MgSnS2 (P4/nmm) (at 2 GPa) was studied in r2SCAN+rVV10, where its cell volume per atom equals 23.7 Å3/atom.

Within SevenNet-l3i5 (machine-learned potential), BaZnOSe (Pm) is found to have a polycrystalline shear modulus in the Voigt-Reuss-Hill approximation of 11.08 GPa and an E_VRH of 30.61 GPa.

trigonal Ge3C (#156) was studied in PBE+D3(BJ), where its enthalpy of formation equals 0.54 eV per atom.

Within DFT-PBE, a sheet of InAlSTe2 is found to have an average nearest-neighbor distance ⟨dNN⟩ of 2.722 Å, a separation of the outermost nuclei along the surface normal of 6.688 Å, a unit cell dimension a of 3.924 Å and a mean bond length between the Al site and its 3 nearest neighbours of 2.463 Å.

w-aluminium nitride was studied in DFT-PBEsol, where its cell volume per atom equals 10.5 Å3/atom. In experiments on AlN (P63mc), the volume is 10.43 Å³/atom (diffraction).

Within DFT-PBEsol, orthorhombic GeSi7 (#25) (at p = 4 GPa) is found to have a theoretical band gap of 0.33 eV.

rhombohedral ScBiO3 (#155) was studied in DFT (LDA) (remark: doubtful: it includes the strain energy of another functional's geometry), where its enthalpy of formation equals -2.62 eV per atom.

RbMnTe2 (I-4m2) (+1.5% biaxial strain in the (001) plane) was studied in DFT (LDA), where its total magnetic moment per atom equals 1.00 μ_B/atom.

Within LAK, trigonal CoPdCu (#164) ((0001) plane strained biaxially by -1.5%) is found to have a D(E) averaged from about 0.2 eV below to about 0.2 eV above EF of 0.644 states/eV per atom, a spin polarization ratio near the Fermi energy of -56.15 % and a maximum local spin moment of 2.079 μB.

rhombohedral zinc tin trioxide (#161) ([0001] axis strained uniaxially by +0.75%) was studied in rigid-ion Morse (force field), where its cell volume per atom equals 11.1 Å3/atom.

orthorhombic TaNbO5 (#63) was studied in DFT-PBE, where its unit cell dimension a equals 7.462 Å, its b-axis lattice constant equals 9.633 Å, its lattice constant c equals 7.466 Å, its ρ equals 4.380 g/cc and its average nearest-neighbor distance ⟨dNN⟩ equals 1.916 Å.

Within MACE-MPA-0 (machine-learned potential), hexagonal lanthanum scandium oxide (#194) (under uniaxial strain of +3% in the [0001] direction, other dimensions fixed) is found to have an energy difference ΔE with respect to the unstrained lattice of 8.276 meV atom⁻¹ and a uniaxial stress (tension positive) of 5.553 GPa.

Fe3PtPd4Ni4 (Pmm2) was studied in MACE-MPA-0 (machine-learned potential) (remark: without LO-TO splitting), where its highest optical phonon frequency at Γ equals 243 1/cm.

rhombohedral TlBi (#166) was studied in DFT-PBE, where its D(E) averaged from about 0.2 eV below to about 0.2 eV above EF equals 0.597 states/eV per atom.

rock-salt germanium(II) selenide was studied in DFT-PBE, where its relative energy vs. the R3m polymorph equals 20.17 meV atom⁻¹.

Within rev-vdW-DF2, 2H-zinc monosulfide (initialized in the wurtzite phase) (remark: doubtful: it includes the strain energy of another functional's geometry) is found to have a total energy with respect to the P63mc structure (form 1) of 3.63 meV atom⁻¹.